First-principles data

## bismuth oxyselenide (I4/mmm)
HSE06@PBE results
calculated min. direct gap: 2.235 eV

## K2NiF4-type distrontium titanate
HSE06 results
calculated min. direct gap: 3.671 eV

## Rb2PtC2 (P-3m1)
MS2 results
calculated min. direct gap: 1.102 eV

## B3 zinc(II) oxide, (001) plane strained biaxially by -2%
r2SCAN results
calculated min. direct gap: 1.090 eV
lab value: unstrained ZnO (zinc blende, F-43m): band gap = 3.27 eV

## ordered Ga0.25Al0.75N (P-4m2)
SCAN results
calculated min. direct gap: 3.932 eV
lab value: Ga0.25Al0.75N (alloy, P63mc): band gap = 5.2 eV (film, doped, 295 K, photoluminescence)

## ordered Mg0.5Hg0.5S (P-4m2), -3% [001] uniaxial strain
revPBE results
calculated min. direct gap: 1.313 eV

## lanthanum yttriate (P-6m2)
GW (G₀W₀@PBE) results
calculated min. direct gap: 3.538 eV

## ordered Mg0.5Zn0.5Te (P3m1)
r2SCANh results
calculated min. direct gap: 2.419 eV

## NaCl-type calcium monoselenide
r2SCAN results
calculated min. direct gap: 3.462 eV
lab value: smallest direct gap = 4.9 eV (NaCl structure, 2 K, at X)

## CaMg2Sb2 (calcium magnesium antimonide) (P-3m1), -1.5% biaxial (0001) strain at constant perpendicular cell length
PBEsol results
calculated min. direct gap: 1.600 eV

## 2H-zinc(II) selenide
PBEsol results
calculated min. direct gap: 1.269 eV
lab value: band gap = 2.8 eV (wurtzite)

## antifluorite dilithium selenide, (001) plane strained biaxially by +1.5%
GLLB-SC results
calculated min. direct gap: 5.718 eV

## SnGeSi4 (I-4m2)
HSE06 results
calculated min. direct gap: 0.854 eV

## 3C-carborundum (F-43m)
GW (G₀W₀@LDA) results
calculated min. direct gap: 5.681 eV
lab value: smallest direct gap = 6.0 eV (cubic, 300 K)

## PbTiS3 (lead titanium sulfide) (P4mm)
r2SCAN results
calculated min. direct gap: 0.929 eV

## sphalerite-type cadmium(II) telluride, (001) plane strained biaxially by +1.5%
PBEsol results
calculated min. direct gap: 0.543 eV
lab value: unstrained CdTe (zinc blende, F-43m): band gap = 1.5 eV

## lithium carbodiimide (I4/mmm), under uniaxial strain of +2% in the [001] direction, other dimensions fixed
HSE06@PBE results
calculated min. direct gap: 4.843 eV

## rock-salt lithium chloride (Fm-3m)
GW (G₀W₀@PBE) results
calculated min. direct gap: 9.140 eV
lab value: band gap = 9.33 eV

## wurtzite boron monophosphide, at 3 gigapascals
HSE06 results
calculated min. direct gap: 3.637 eV
lab value: BP (F-43m): smallest direct gap = 4.25 eV (film, photo- and electroreflectance)

## cubic cadmium(II) fluoride, (001) plane strained biaxially by +2.4%
HSE06@PBE results
calculated min. direct gap: 5.482 eV
lab value: unstrained CdF2 (Fm-3m): smallest direct gap = 8.4 eV

## rock-salt SrSe (Fm-3m), +1.5% biaxial strain in the (001) plane
HSE06@PBE results
calculated min. direct gap: 3.757 eV
lab value: unstrained SrSe (NaCl type, Fm-3m): smallest direct gap = 4.47 eV (single crystal, 2 K, direct gap at X point)

## wurtzite aluminium nitride, (0001) plane strained biaxially by -2%
GW (G₀W₀@PBEsol) results
calculated min. direct gap: 6.223 eV
lab value: unstrained AlN (2H, P63mc): band gap = 6.05 eV (direct)

## wurtzite ZnS (P63mc)
PBEsol results
calculated min. direct gap: 2.155 eV
lab value: band gap = 3.91 eV (2H, 2 K, gap at Gamma)

## SiGe (Pmma)
PBE results
calculated min. direct gap: 0.603 eV

## NaCl-type magnesium selenide
PBE results
calculated min. direct gap: 2.610 eV
lab value: MgSe (zinc blende, F-43m): band gap = 4.05 eV (300 K)

## SrFI (P4/nmm)
HSE06@PBE results
calculated min. direct gap: 5.479 eV

## K2MgF4 (I4/mmm)
LDA results
calculated min. direct gap: 6.526 eV

## disodium oxide (Fm-3m)
GW (G₀W₀@PBE) results
calculated min. direct gap: 3.698 eV

## 2H-tin(IV) sulfide
HSEsol results
calculated min. direct gap: 2.574 eV
lab value: smallest direct gap = 2.88 eV (CdI2 type (C6), direct transition, optical absorption)

## griceite (lithium fluoride), at 1.5 gigapascals
HSE06@PBE results
calculated min. direct gap: 11.55 eV
lab value: LiF (NaCl structure, Fm-3m) at ambient pressure: band gap = 13.6 eV

## boron nitride (P-6m2)
HSE06@PBE results
calculated min. direct gap: 5.805 eV
lab value: BN (hexagonal (h-BN), P63/mmc): smallest direct gap = 6.45 eV (film, doped, 300 K, photocurrent excitation spectroscopy)

## ScInAl2N4 (scandium indium aluminum nitride) (P4mm), same cell size and shape as ScGaAl2N4
GW (G₀W₀@PBE) results
calculated min. direct gap: 1.795 eV